First-principles data

Ca2NiWO6 (space group R3) / r²SCAN+U / density: 6.01 g/cm³
GdMgAu5 (space group I-4m2) / r2SCAN meta-GGA / largest atomic moment: 7.10 μB / magnetisation: 0.63 T / size of the spin polarisation at Fermi level: 7 % / lead of parallel spins over the best other order: 7 meV per magnetic atom
TlBiF6 (space group Fm-3m) / r2SCAN meta-GGA / magnetic moment: 0.0 μB per atom
Fe6O(PO4)4(OH)2·H2O (space group C2) / r²SCAN+U / formation energy: -2.0 eV per atom
WOs2Be (space group Fm-3m) / r2SCAN meta-GGA / formation energy: -0.1 eV per atom
3R-AgInO2 / HSE06 hybrid DFT / computed band gap: 1.6 eV; vs observed: band gap = 2.0 eV
Mn5Co2GaC (space group I4mm) / r2SCAN meta-GGA / largest atomic moment: 3.65 μB / magnetisation: 0.63 T / size of the spin polarisation at Fermi level: 39 % / lead of parallel spins over the best other order: -50.6 meV per magnetic atom
VOBr (space group I4/m) / GGA-PBE / volume: 17 Å³ per atom; vs observed: VOBr (Pmmn): volume = 17.92 Å³/atom (diffraction)
CaRhF7 (space group P2_1) / r2SCAN meta-GGA / magnetic moment: 0.0 μB per atom
Y2Mg2N3Cl (space group R-3m) / r2SCAN meta-GGA / volume: 14 Å³ per atom
Ba3O2Cl2 (space group Pnma) / r²SCAN+rVV10 / computed band gap: 2.6 eV
tetragonal Mn2B (space group I4/mcm) / r2SCAN meta-GGA / density: 7.17 g/cm³ / states at Fermi level: 0.37 per eV per atom; vs observed: density = 7.2 g/cm³ (tetragonal, 298 K)
CsAgBr2 (space group Cmcm) / r²SCAN+rVV10 / density: 5.03 g/cm³ / energy above competing phases: -6 meV/atom / cohesive energy: 2.98 eV/atom
ordered GeSe0.5S0.5 (space group R3m) / r²SCAN+rVV10 / density: 4.90 g/cm³ / energy above competing phases: 81 meV/atom / cohesive energy: 3.66 eV/atom
Ba2LaInSe5 (space group Cmc2_1) / r²SCAN+rVV10 / energy to give off solid Se: 1.37 eV per atom / mass that the first step gives off as Se: 12.8 %
Sr3Tm4O9 (space group R3) / r2SCAN meta-GGA / volume: 15 Å³ per atom
Cs2Tl2Bi (space group I4/m) / GGA-PBE / density: 5.56 g/cm³ / energy above competing phases: -26 meV/atom / cohesive energy: 1.86 eV/atom
Li2TiTeO6 (space group R3) / r2SCAN meta-GGA / density: 4.43 g/cm³ / cohesive energy: 4.88 eV/atom
ZrNiGa (space group Pnma), NM calculation / GGA-PBE / bulk modulus: 140 GPa
Ca2PtN2 (space group I4/mmm) / r2SCAN meta-GGA / density: 6.27 g/cm³ / energy above competing phases: -12 meV/atom / cohesive energy: 4.75 eV/atom
Na3TaTe4 (space group P-421c) / GGA-PBE / formation energy: -0.6 eV per atom
α-Sr2CrO4 (space group I4/mmm) / r²SCAN+U / magnetisation: 0.00 T / lead of parallel spins over the best other order: -58 meV per magnetic atom
PbIF (space group R-3m) / HSE06 hybrid DFT / computed least direct gap: 3.70 eV
RbLuBr4 (space group Cmc2_1) / GGA-PBE / density: 4.15 g/cm³ / energy above competing phases: 16 meV/atom / cohesive energy: 3.56 eV/atom